compound  space group  method  result  measured
RbKAl₂F₈  Cmmm  PBEsol  formation enthalpy -3.38 eV/atom  -
vacancy-ordered double perovskite Cs₂PtCl₆  Fm3̄m  r2SCAN  average volume per atom 30.7 Å³ per atom  volume = 29.41 Å³/atom (diffraction)
SnSiO₄  I4₁/a  LDA (VWN)  computed band gap 2.04 eV  -
Co2Pd2GeSi3  Pm  PBEsol  average volume per atom 13.2 Å³ per atom  -